At the rVV10 level, Hf2ZrS2Se4 (C2/m, No. 12) ((001) biaxial strain, ε = -3%) shows a V/N of 24.0 Å3/atom.
According to PET-MAD-S 1.6 (machine-learned potential), TlCdRhI6 (P312, No. 149) has a V/N of 39.8 Å3/atom.
At the optB88-vdW level, hcp Hf (P63/mmc) (+1% biaxial strain in the (10-10) plane) shows a V/N of 22.4 Å3/atom. Experimentally, unstrained Hf (P63/mmc) has a volume of 22.35 Å³/atom (diffraction).
At the rMS-RPBEl level, Hf2ZrN (Cmmm) shows a V/N of 17.6 Å3/atom.
According to HSE06 hybrid DFT, FeCu4S4 (I-42m) (+3% uniaxial strain along [001]) has a V/N of 17.4 Å3/atom.
According to HSE12, Ag2HgGeSe3Te (Cm, No. 8) (pressure: 2 GPa) has a V/N of 26.8 Å3/atom.
At the r2SCAN meta-GGA level, MgLaCuGa (F-43m, No. 216) shows a V/N of 21.4 Å3/atom.
At the WC level, RuPb (Pm-3m, No. 221) shows a V/N of 18.4 Å3/atom.
At the PET-OMat-S (machine-learned potential) level, AgF (silver fluoride) (P6_3/mmc, No. 194) ((0001) biaxial strain, ε = +1.2%) shows a V/N of 15.3 Å3/atom. Measurements on unstrained AgF (Fm-3m) find a volume of 14.89 Å³/atom (diffraction).
At the DFT (PBEsol) level, NbAlN2 (I4_1/amd, No. 141) shows a V/N of 9.6 Å3/atom.
At the DFT (PBEsol) level, Ga6NP4As (R3, No. 146) shows a V/N of 18.7 Å3/atom.
At the PET-MAD-S 1.6 (machine-learned potential) level, K2Li4PSb (Pmm2, No. 25) shows a V/N of 24.2 Å3/atom.
According to HSE06 hybrid DFT, AgCu5 (P4/mmm) has a V/N of 13.0 Å3/atom.
According to HSE06 hybrid DFT, Fe3InSn2 (P6/mmm, No. 191) (remark: not the ground state; doubtful) has a V/N of 19.3 Å3/atom.
According to r2SCAN+SOC, Ga2AlNSb2 (Imm2, No. 44) has a V/N of 21.2 Å3/atom.
At the r2SCAN meta-GGA level, CaFe2SiP (I4mm, No. 107) shows a V/N of 14.6 Å3/atom.